rhombohedral ordered BeTe0.25Se0.75 (R3m, rhombohedral); HSE; calculated energy gap 2.6 eV
monoclinic InCsS3 (P21/c, monoclinic); r2SCAN+rVV10; calculated energy gap 2.5 eV
hexagonal MgCsCl3 (P63/mmc, hexagonal); DD-r2SCANH with spin-orbit coupling; calculated energy gap 8.9 eV [experimental value: band gap 8.5 eV]
CuFe2S6 (P21212); r2SCAN+rVV10; calculated energy gap 0.0 eV
1H-AlCaSi; GGA-PBE; calculated energy gap 0.0 eV [experimental value: band gap 0 eV (a metal, no gap)]
monoclinic TlOCl (C2/m, monoclinic); HSE; calculated energy gap 1.8 eV
rhombohedral Ti7Sr8GeO24 (R-3, rhombohedral); r²SCAN; calculated energy gap 2.4 eV
BaCu2AsF (R-3m); HSE; calculated energy gap 0.5 eV
orthorhombic Bi2TlO2Cl5 (C2221, orthorhombic); HSE06+D3; calculated energy gap 2.9 eV
trigonal PbLi2F6 (P-31m, trigonal); HSE; calculated energy gap 5.4 eV
Li2Pt (P6/mmm); GGA-PBE; calculated energy gap 0.0 eV
rhombohedral SiNF (R-3m, rhombohedral); HSE; calculated energy gap 6.7 eV
orthorhombic Ni2La2As (Cmcm, orthorhombic); r2SCAN+rVV10; calculated energy gap 0.0 eV
rock-salt LaO (Fm-3m); r2SCAN+rVV10; calculated energy gap 0.0 eV [experimental value: band gap 0 eV (NaCl type, metallic, no gap)]
orthorhombic CdBrCl (Pna21, orthorhombic); HSE; calculated energy gap 3.2 eV
rhombohedral UO2F2 (R-3m, rhombohedral); HSE; calculated energy gap 5.0 eV